DFT results

## MoGa12 (Im-3, cubic)
AM05 results
density of states within about 0.4 eV of the Fermi level: 0.321 states/eV per atom

## BaAl2ZrO6 (P4/mmm, tetragonal)
TASK results
mean electron mass: 0.73 m_e

## Li2Lu2Pd2PbSi (R3m)
PET-OMat-S (machine-learned potential) results
shear modulus (Hill average): 36.74 GPa
Young's modulus (Hill average): 96.52 GPa
elastic constant C11: 148.8 GPa
elastic constant C12: 64.01 GPa
elastic constant C13: 46.44 GPa
elastic constant C33: 164.7 GPa

## NbIr2 (C2/m, monoclinic)
r²SCAN+rVV10 results
remark: doubtful: it includes the strain energy of another functional's geometry
energy of formation: -0.44 eV/atom

## InAl3P3Sb (Pmm2)
rev-vdW-DF2 results
lowest optical phonon at the zone centre (negative if imaginary): 65.15 cm⁻¹

## Li2MoF6 (P312, trigonal), under biaxial strain of -0.5% in the (0001) plane
r2SCAN results
lattice constant a: 5.035 Å
lattice constant c: 4.457 Å
density: 3.798 g/cm³
mean distance to the nearest neighbour: 1.980 Å
shortest distance from F to its first shell of neighbours: 1.966 Å
longest distance from F to its first shell of neighbours: 2.059 Å

## NiAg (Pmma, orthorhombic)
r2SCAN results
remark: doubtful
volume: 13.9 Å³/atom

## RbScGaF7 (Imma, orthorhombic)
HSE06 results
remark: doubtful: it includes the strain energy of another functional's geometry
energy relative to the Amm2 order: -9.492 meV/atom

## Zr3TiC2Pb2 (P3m1)
r2SCAN results
energy of formation: -0.79 eV/atom

## WOS (P4/nmm, tetragonal)
PET-OMat-S (machine-learned potential) results
elastic constant C11: 241.9 GPa
elastic constant C12: 57.97 GPa
elastic constant C13: -3.85 GPa
elastic constant C33: 35.25 GPa
elastic constant C44: -17.61 GPa

## Cs2NaZnF6 (Fm-3m), +1% biaxial strain in the (111) plane, other dimensions held
HSE06 results
remark: doubtful: the average over energy may be far from the value at the Fermi level itself, and can even change the other way
density of states within about 0.2 eV of the Fermi level: 0.856 states/eV per atom

## UBi2O6 (P-3m1, trigonal)
PBEsol results
hole mass (harmonic mean over directions): 1.357 m_e

## Ag2VPO6 (C2/m, monoclinic)
PET-MAD-S 1.6 (machine-learned potential) results
volume: 12.3 Å³/atom
lab value: volume 12.33 Å³/atom (diffraction)

## Cr7Ge (Pm-3, cubic)
r2SCAN results
remark: doubtful: two programs disagree under PBEsol
extinction coefficient at 589 nm: 4.835

## Al4PNSb2 (I-42m, tetragonal)
PBEsol results
volume: 20.8 Å³/atom

## Ta4MoSi3 (Cmmm), at 2 GPa
r2SCAN results
volume: 15.6 Å³/atom

## RuIrNi2Cu8 (I4/mmm)
r2SCAN results
volume: 11.8 Å³/atom

## Sr3Ag2Zn2Sb4 (P-3m1)
PBEsol results
elastic constant C33: 58.26 GPa
elastic constant C44: 17.01 GPa
Poisson's ratio (Hill average): 0.296
longitudinal speed of sound in a polycrystal: 3.590 km/s
transverse speed of sound in a polycrystal: 1.934 km/s
elastic Debye temperature: 213.7 K

## Sn2MnSe3S3 (Cm)
rVV10 results
lowest optical phonon at the zone centre (negative if imaginary): 45.29 cm⁻¹

## SrAg4Sb4 (I4/m, tetragonal)
HSE06 results
energy of formation: -0.11 eV/atom

## B2 MnRh
PBEsol+SOC results
density of states within about 0.2 eV of the Fermi level: 0.774 states/eV per atom
largest spin moment on one atom: 3.386 μB
largest orbital moment on one atom, in size: 0.024 μB
lab value: MnRh (tetragonal CuAu (L1_0) type, P4/mmm): ordered moment 2.3 μB (for Mn, 77 K, neutron diffraction)

## B2 IrAl (Pm-3m), at 12 GPa
MACE-MPA-0 (machine-learned potential) results
remark: without LO-TO splitting
top optical phonon: 296 cm-1

## Ru2PtAl3 (P4/mmm, tetragonal)
HSE06 results
density of states within about 0.2 eV of the Fermi level: 0.198 states/eV per atom

## C4H9NO2Se (P-1), -0.5% uniaxial strain along [010]
rVV10 results
remark: doubtful
mean electron mass: 2.20 m_e

## Ag7Cu (P4/mmm), +2% biaxial strain in the (110) plane
GFN1-xTB (tight binding) results
energy relative to the unstrained cell: 3.966 meV/atom
mean in-plane stress, positive in tension: 1.428 GPa

## Ir3RuO8 (Immm, orthorhombic)
HSE06 results
density of states within about 0.4 eV of the Fermi level: 0.337 states/eV per atom

## LaCoO3 (P4/mbm, tetragonal)
r2SCAN results
volume: 11.0 Å³/atom
lab value: LaCoO3 (Pm-3m): volume 11.15 Å³/atom (diffraction)

## LaAu2O4 (I41/a, tetragonal)
PBEsol results
energy of formation: -1.40 eV/atom

## Ba2La2ZnW2O12 (R-3)
CHGNet 0.3.0 (machine-learned potential) results
elastic constant C44: 31.94 GPa
Poisson's ratio (Hill average): 0.326
longitudinal speed of sound in a polycrystal: 4.254 km/s
transverse speed of sound in a polycrystal: 2.162 km/s
elastic Debye temperature: 298.1 K

## FeCu3Ni3 (I4mm)
SCAN+rVV10 results
density of states within about 0.2 eV of the Fermi level: 0.852 states/eV per atom
spin polarisation near the Fermi level: -49.15 %
largest spin moment on one atom: 2.873 μB

## MoRh5 (Cmmm, orthorhombic)
WC results
density of states within about 0.2 eV of the Fermi level: 0.823 states/eV per atom

## Cd3Pb2Se3TeS (Cm, monoclinic)
PET-OMat-S (machine-learned potential) results
bulk modulus: 31 GPa